{"formula": "Pd4ZnSi", "sg": "Pnma", "xc": "RPBE", "remark": "on (114)", "double layer's capacitance in RPBE [μF/cm²]": 15.9, "potential of zero charge in RPBE [V]": -0.07}
{"formula": "Pd2S3", "sg": "Cmcm", "xc": "r²SCAN+rVV10", "energy of formation [eV per atom]": -0.32}
{"formula": "wurtz-stannite Cu2MgSiSe4", "experiment": "density = 4.676 g/cm³ (orthorhombic, single crystal, calculated from X-ray cell)", "xc": "DFT-r2SCAN", "density [g/cm³]": 4.68, "energy above competing phases [meV/atom]": 14, "cohesive energy [eV/atom]": 3.68}
{"formula": "ordered W0.5Mo0.5O3", "sg": "Amm2", "case": "(111) face", "xc": "DFT-r2SCAN", "surface energy [J/m²]": 0.56}
{"formula": "Gd2GeO5", "sg": "P21/c", "xc": "DFT-r2SCAN", "shear modulus [GPa]": 48, "Young's modulus [GPa]": 126}
{"formula": "ZrNi3Ge2", "sg": "C2/m", "xc": "DFT-PBEsol", "energy of formation [eV per atom]": -0.60}
{"formula": "A15 Nb3Pb", "case": "(211) face", "xc": "DFT-r2SCAN", "remark": "on (211), next to Nb", "barrier to splitting adsorbed CH4 in r2SCAN [eV]": 0.53, "barrier to splitting gaseous CH4 in r2SCAN [eV]": 0.248, "energy of CH4's fragments side by side in r2SCAN [eV]": -0.93, "transition-state energy for splitting CH4 in r2SCAN [eV]": 0.25}
{"formula": "CrB-type strontium monogermanide", "sg": "Cmcm", "experiment": "volume = 28.46 Å³/atom (diffraction)", "xc": "r²SCAN+rVV10", "volume [Å³ per atom]": 28.4}
{"formula": "MgCd2Te3", "sg": "Cc", "xc": "G₀W₀@r²SCAN (with r²SCAN's spin-orbit coupling added)", "computed least direct gap by G0W0 with spin-orbit coupling [eV]": 2.27, "computed excess of the least direct gap over the band gap by G0W0 with spin-orbit coupling [eV]": 0.00}
{"formula": "LaAg(CO3)2", "sg": "Pmc21", "xc": "PBE0", "energy of formation [eV per atom]": -1.91}
{"formula": "Pt2Mo-type VNi2", "xc": "r²SCAN+rVV10", "energy of formation [eV per atom]": -0.23}
{"formula": "ScB3O6", "sg": "Ibam", "xc": "DFT-HSE06", "computed least direct gap [eV]": 5.83, "density [g/cm³]": 3.24, "energy above competing phases [meV/atom]": 72}